formula; symmetry; method; E_f [eV/atom]; experiment
CoHf2P; Pmmn, orthorhombic; r2SCAN; -0.94; -
AlInS3; Cmc21, orthorhombic; r²SCAN+rVV10; -1.01; -
TiSb2O6; R3; r²SCAN+rVV10; -1.98; -
Bi2AgSrO6; Cmmm, orthorhombic; PBEsol; -1.29; -
Al2Mg; Fd-3m, cubic; r2SCAN; -0.01; -
Ga7Zr9; P312, trigonal; r2SCAN; -0.55; -
CuBeGe3As5; P1; r2SCAN; -0.13; -
InBiS3; R3m, rhombohedral; rev-vdW-DF2; -0.46; -
GaNi2Mg; Fm-3m, cubic; r2SCAN; -0.30; -
CoLiSe2; P-3m1, trigonal; r2SCAN; -0.73; -
LiAcSb2S; P4/nmm; r²SCAN+rVV10; -1.29; -
SnHg2F4; I4/mmm, tetragonal; r2SCAN; -1.83; -
KBaPd4Bi4; P4mm; r2SCAN; -0.52; -
ilmenite CdTiO3; R-3; vdW-DF3-opt2; -2.47; formation enthalpy = -1231 kJ/mol, or -2.551 eV/atom (298 K, Barin's thermochemical tables)
CaY3; Pm-3m; r²SCAN+rVV10; 0.14; -
Lu4PbC2Sb; Pmma; r²SCAN+rVV10; -0.79; -